Simulation summary

## marcasite RuP2
GGA-PBEsol results
Voigt–Reuss–Hill shear modulus: 147.7 GPa
Hill Young's modulus E_H: 358.4 GPa
Poisson's ratio ν_H in the Hill approximation: 0.213
polycrystalline longitudinal sound velocity: 8.010 km s⁻¹
polycrystalline shear wave velocity: 4.835 km s⁻¹

## Be3ZnTe4 in P-43m, #215
GGA-PBEsol results
Voigt–Reuss–Hill shear modulus: 34.99 GPa
Hill Young's modulus E_H: 87.36 GPa
ω_max(Γ) of the simulation cell: 501.4 cm-1
ΔE_mix vs. F-43m ZnTe and F-43m BeTe: 16.53 meV/atom
Poisson's ratio ν_H in the Hill approximation: 0.248
polycrystalline longitudinal sound velocity: 4.432 km s⁻¹

## galena (PbS) in Fm-3m, #225
GGA-PBEsol results
Voigt–Reuss–Hill shear modulus: 33.22 GPa
Hill Young's modulus E_H: 84.22 GPa
single-crystal elastic constant C11: 149.4 GPa
single-crystal elastic constant C12: 15.95 GPa
single-crystal elastic constant C44: 19.97 GPa
observed: shear modulus 32.6 GPa (galena), Young's modulus 83.3 GPa (galena, isotropic mean value for mineral), C11 126.1 GPa (rock salt, 300 K), C12 29.8 GPa (300 K), C44 24.8 GPa (galena, single crystal, 298 K)

## CdHgS2 in P-4m2
GGA-PBEsol results
Voigt–Reuss–Hill shear modulus: 16.56 GPa
Hill Young's modulus E_H: 45.56 GPa
ω_max(Γ) of the simulation cell: 282.5 cm-1
ΔE_mix vs. F-43m HgS and F-43m CdS: 3.352 meV/atom
Poisson's ratio ν_H in the Hill approximation: 0.376
polycrystalline longitudinal sound velocity: 3.655 km s⁻¹

## ZrPtGe in F-43m, -2% uniaxial strain along [110]
GGA-PBEsol results
Voigt–Reuss–Hill shear modulus: 65.29 GPa
Hill Young's modulus E_H: 172.9 GPa
E_strained − E_unstrained: 4.349 meV/atom
σ_uniaxial (tensile > 0): -3.534 GPa
Poisson's ratio ν_H in the Hill approximation: 0.324

## NiAs-type TiAs in P6_3/mmc, #194
PET-OMAD-S (machine-learned potential) results
Voigt–Reuss–Hill shear modulus: 54.99 GPa
Hill Young's modulus E_H: 142.6 GPa
single-crystal elastic constant C11: 168.8 GPa
single-crystal elastic constant C12: 57.12 GPa
single-crystal elastic constant C13: 126.0 GPa
single-crystal elastic constant C33: 176.3 GPa

## L12 Pd3Sn in Pm-3m
GGA-PBEsol results
Voigt–Reuss–Hill shear modulus: 67.55 GPa
Hill Young's modulus E_H: 180.0 GPa
single-crystal elastic constant C11: 246.1 GPa
single-crystal elastic constant C12: 145.8 GPa
single-crystal elastic constant C44: 82.45 GPa
Poisson's ratio ν_H in the Hill approximation: 0.333

## rutile-type SiO2, uniaxially strained by +1% along [100]
GGA-PBEsol results
Voigt–Reuss–Hill shear modulus: 211.5 GPa
Hill Young's modulus E_H: 509.3 GPa
E_strained − E_unstrained: 0.719 meV/atom
σ_uniaxial (tensile > 0): 3.142 GPa
Poisson's ratio ν_H in the Hill approximation: 0.204
observed: SiO2 (stishovite, P42/mnm): Poisson's ratio 0.217 (298 K, isotropic aggregate average from single-crystal elastic constants); unstrained SiO2 (P42/mnm): shear modulus 220 GPa (ultrasonic sound velocities), Young's modulus 536.2 GPa (single crystal, Hill average of measured single-crystal constants)

## ZrNi2Si2 in Fmmm, #69
PET-OMAD-S (machine-learned potential) results
Voigt–Reuss–Hill shear modulus: 67.25 GPa
Hill Young's modulus E_H: 177.9 GPa
ω_max(Γ) of the simulation cell: 492.1 cm-1
Poisson's ratio ν_H in the Hill approximation: 0.323
polycrystalline longitudinal sound velocity: 6.266 km s⁻¹
polycrystalline shear wave velocity: 3.204 km s⁻¹

## GaAlN2 in R-3m, #166, uniaxially strained by +0.8% along [0001]
GGA-PBEsol results
Voigt–Reuss–Hill shear modulus: 175.5 GPa
Hill Young's modulus E_H: 424.1 GPa
single-crystal elastic constant C11: 542.3 GPa
single-crystal elastic constant C12: 120.8 GPa
single-crystal elastic constant C13: 67.93 GPa

## Sc2AlN3 in P-3m1
GGA-PBEsol results
Voigt–Reuss–Hill shear modulus: 157.6 GPa
Hill Young's modulus E_H: 383.4 GPa
single-crystal elastic constant C11: 452.4 GPa
single-crystal elastic constant C12: 124.8 GPa
single-crystal elastic constant C13: 97.32 GPa

## TiTaW2 in Cmm2, #35
PET-OMat-S (machine-learned potential) results
Voigt–Reuss–Hill shear modulus: 55.97 GPa
Hill Young's modulus E_H: 153.7 GPa
Poisson's ratio ν_H in the Hill approximation: 0.373
polycrystalline longitudinal sound velocity: 4.328 km s⁻¹
polycrystalline shear wave velocity: 1.948 km s⁻¹
θ_D^el: 255.4 K

## TiTaGe2 in P4/mmm, #123
MACE-MPA-0 (machine-learned potential) results
Voigt–Reuss–Hill shear modulus: 63.45 GPa
Hill Young's modulus E_H: 167.1 GPa
single-crystal elastic constant C11: 230.8 GPa
single-crystal elastic constant C12: 170.5 GPa
single-crystal elastic constant C13: 51.48 GPa
single-crystal elastic constant C33: 361.4 GPa

## rock salt AgCl in Fm-3m, #225
PET-OMAD-S (machine-learned potential) results
Voigt–Reuss–Hill shear modulus: 7.98 GPa
Hill Young's modulus E_H: 22.80 GPa
single-crystal elastic constant C11: 75.25 GPa
single-crystal elastic constant C12: 42.50 GPa
single-crystal elastic constant C44: 4.71 GPa
Poisson's ratio ν_H in the Hill approximation: 0.429
observed: shear modulus 7.1 GPa, Young's modulus 20 GPa, C11 58.6 GPa (295 K), C12 36 GPa (single crystal, 298 K), C44 6.2 GPa (295 K), Poisson's ratio 0.413 (rock salt, 300 K, Hill average of single-crystal constants, ultrasonic pulse)

## AlB2-type ScB2
PET-OMAD-S (machine-learned potential) results
Voigt–Reuss–Hill shear modulus: 181.2 GPa
Hill Young's modulus E_H: 405.7 GPa
single-crystal elastic constant C11: 472.1 GPa
single-crystal elastic constant C12: 53.68 GPa
single-crystal elastic constant C13: 60.22 GPa
single-crystal elastic constant C33: 328.7 GPa
observed: Young's modulus 480 GPa (experiment quoted from Levchenko et al.)

## CuAu-ordered InGaSb2
GGA-PBE results
Voigt–Reuss–Hill shear modulus: 22.38 GPa
Hill Young's modulus E_H: 56.79 GPa
ΔE_mix vs. F-43m GaSb and F-43m InSb: 14.14 meV/atom
Poisson's ratio ν_H in the Hill approximation: 0.269
polycrystalline longitudinal sound velocity: 3.628 km s⁻¹
polycrystalline shear wave velocity: 2.040 km s⁻¹